DFT results

1. calcite-type indium orthoborate: GGA-PBEsol bulk modulus 166 GPa [measured: bulk modulus 158 GPa (synchrotron powder XRD in a diamond anvil cell at room temperature)]
2. InGaAlAs3 (space group P3m1): GGA-PBEsol bulk modulus 65 GPa
3. MoSSe (space group P-3m1): PET-OMat-S+D3(BJ) (machine-learned potential) bulk modulus 56 GPa
4. PdCoFe$_{2}$ (space group R3m): EAM (force field) bulk modulus 147 GPa